Computed values

Formula; Space group; System; experiment; Functional; Remark; Maximum zone-center phonon frequency (no LO-TO splitting) [cm⁻¹]
chalcopyrite ZnGeP2; I-42d; -1% biaxial strain in the (110) plane; unstrained ZnGeP2 (I-42d): highest zone-centre phonon = 399 cm⁻¹ (optical phonon spectroscopy); r²SCAN; without LO-TO splitting; 402